First-principles data

| crystal | space group | system | method | remark | result | experimental value |
|---|---|---|---|---|---|---|
| LaNdO3 | P3m1 | - | DFT (PBEsol) | - | atomic volume 15.3 A^3/atom | - |
| cubic perovskite CaSnO3 | Pm-3m | - | rigid-ion Morse (force field) | without LO-TO splitting | top zone-centre optical mode 780 cm^-1 | - |
| WMo2CrN4 | P-3m1 | - | DFT (LDA) | - | atomic volume 9.3 A^3/atom | - |
| ilmenite NaBiO3 | R-3 | - | DFT (PBE) | doubtful | harmonic average of the effective mass of holes over crystal directions 4.804 m_0 | - |
| trigonal AgAuCuBi | P3m1 | - | DFT (LDA) | - | calculated energy gap 0.00 eV | - |
| hexagonal ReSSe | P-6m2 | - | PBE+D3(BJ) | - | mean density of states in a window of roughly ±0.2 eV centred on EF 0.873 states/eV per atom | - |
| hexagonal WMoCo₆ | P-6m2 | biaxial ε∥ = +0.8%, (11-20) plane | PET-OMat-S (machine-learned potential) | - | total energy per atom referenced to zero strain 2.075 meV per atom; average of the two in-plane principal stresses (tension taken as positive) 3.601 GPa | - |
| tetragonal Pb₂TiRuO₆ | P4/mmm | - | DFT (LDA) | - | lowest optical phonon frequency at Γ (imaginary shown as negative) -51.71 cm^-1 | - |
| Na3As-type Na₃Sb | - | biaxial ε∥ = -0.75%, (0001) plane | DFT (PBEsol) | without LO-TO splitting | top zone-centre optical mode 205 cm^-1 | - |
| Heusler TiNi₂Al | - | - | DFT (LDA) | - | lowest optical phonon frequency at Γ (imaginary shown as negative) 119.1 cm^-1 | - |
| cubic Na | Im-3m | - | DFT (LDA) | - | C44 7.54 GPa; Hill-averaged Poisson ratio 0.315 | C44 4.19 GPa (cubic, single crystal, 299 K), Poisson's ratio 0.34 |
| rhombohedral CuInTe₂ | R3m | biaxial ε∥ = +1.6%, (0001) plane | optB88-vdW | - | calculated energy gap 0.00 eV | unstrained CuInTe2 (chalcopyrite, I-42d): band gap 0.95 eV (298 K) |
| bixbyite In₂O₃ | - | - | DFT (LDA) | - | calculated direct band gap 1.036 eV | band gap 2.8 eV (cubic, direct) |
| trigonal Pb₂SeTe | P3m1 | - | PBEsol0 | - | calculated direct band gap 1.964 eV | PbSe0.5Te0.5 (alloy, Fm-3m): band gap 0.3 eV (300 K, optical gap) |
| CuZn4O5 | Imm2 | - | MACE-MPA-0 (machine-learned potential) | without LO-TO splitting | top zone-centre optical mode 484 cm^-1 | - |
| tetragonal rutile SnO₂ | - | under uniaxial strain of +0.75% in the [100] direction | SevenNet-l3i5 (machine-learned potential) | - | total energy per atom referenced to zero strain 0.242 meV per atom; tension-positive uniaxial stress 0.823 GPa | - |
| NiAs-type AlP | - | - | PET-OMAD-S (machine-learned potential) | - | E − EWZ 164.1 meV per atom | - |
| cubic CrSi | P2₁3 | - | MACE-MPA-0 (machine-learned potential) | - | atomic volume 12.5 A^3/atom | volume 12.33 Å³/atom (diffraction) |
| trigonal Al₂AsSb | P3m1 | - | DFT (r2SCAN) | - | heat of formation -0.39 eV per atom | - |
| rhombohedral AgAu₃O₂ | R-3m | - | r2SCAN+rVV10 | - | θD from the mean sound velocity 98.65 K | - |
| tetragonal SrNi₂As₂ | P4/nmm | - | optB88-vdW | - | atomic volume 17.9 A^3/atom | - |
| tetragonal PbTiO₃ | - | biaxial ε∥ = +2.4%, (100) plane | MS2 | doubtful: it includes the strain energy of another functional's geometry | total energy per atom referenced to zero strain 5.016 meV per atom | - |
| cubic LiAgS | F-43m | - | PBE+D3(BJ) | without LO-TO splitting | top zone-centre optical mode 279 cm^-1 | - |
| ScGa2AlO6 | Cm | - | GLLB-SC | doubtful | harmonic average of the effective mass of holes over crystal directions 1.521 m_0 | - |
| zinc-blende SnGe | - | - | DFT (PBEsol) | - | DOS at the Fermi level 0.035 states/eV per atom | - |
| rhombohedral AgCuTa₂O₆ | R32 | - | DFT (PBE) | doubtful | harmonic average of the effective mass of holes over crystal directions 3.083 m_0 | - |
| trigonal GaAl₃As₂N₆ | P3m1 | - | PET-MAD-S 1.6 (machine-learned potential) | without LO-TO splitting | top zone-centre optical mode 820 cm^-1 | - |
| tetragonal HfO₂ | - | at a pressure of 20 GPa | DFT (r2SCAN) | - | calculated energy gap 5.17 eV | HfO2 (P21/c) at ambient pressure: band gap 5.9 eV |
| orthorhombic SnSO₅ | Pnma | - | DFT (PBE) | - | mass density 3.509 g cm⁻³; ⟨dNN⟩ 1.603 Å; unit-cell parameter a 11.70 Å; cell length b 5.434 Å; unit-cell parameter c 6.869 Å; average Sn-site bond length (6 nearest neighbors) 2.068 Å | - |
| orthorhombic TaW₂ReSe₈ | Pmm2 | - | PBE+D3(BJ) | - | atomic volume 19.8 A^3/atom | - |
| orthorhombic GaAl₂N₃ | Cmc2₁ | +3% [010]/[100] shear strain | PBE0@PBE | - | calculated direct band gap 5.412 eV | GaAl2N3 (alloy, P63mc): band gap 4.87 eV (film, optical transmittance and reflectance) |
| Al | Fm-3m | started as I4/mmm | PET-OMat-S (machine-learned potential) | - | atomic volume 16.4 A^3/atom | volume 16.60 Å³/atom (diffraction) |